## Zn2CdO3 in Cmc21
DFT-r2SCAN results
ρ_calc: 6.152 g/cc
mean NN distance: 2.005 angstrom
cell length a: 10.12 angstrom
lattice parameter b: 5.832 angstrom
cell length c: 5.327 angstrom
mean Zn–neighbor distance (4 nearest neighbors): 1.971 angstrom

## SrVO3 in P21/m
DFT-HSE06 results
V/N: 15.2 Å3/atom
experiment: SrVO3 (Pm-3m): volume = 11.35 Å³/atom (diffraction)

## Bi2 Hg1(10-10) surface in P-3m1, trigonal, 15.6 Å thick film
r2SCAN+D3(BJ)+SOC results
vacuum work function: 4.06 eV

## Ga2 In2 S3 Te3, P substitutional on S (P_{S}) (site 1 of 3) in a sheet, substitution level 1/6
SCAN+rVV10 results
remark: doubtful
vacuum work function: 5.80 eV